Task: estimate the r2SCAN result for the gold aluminum silicide AuAl6Si2 (P-62m).
Answer: theoretical E_g 0.00 eV

Task: estimate the LDA result for Ga7P2As5 (R3m).
Answer: theoretical smallest direct gap 0.580 eV

Task: estimate the HSE06 result for Cs2ThBr5I (I4mm) (under uniaxial strain of +0.8% in the [100] direction).
Answer: theoretical E_g 4.85 eV

Task: estimate the PBEsol result for BN (F-43m) (+1.2% uniaxial strain along [001]) (remark: without LO-TO splitting).
Answer: highest Γ-point phonon frequency 1044 cm⁻¹
As measured, unstrained BN (zinc blende (cubic), F-43m) has a highest zone-centre phonon of 1056 cm⁻¹ (Raman scattering).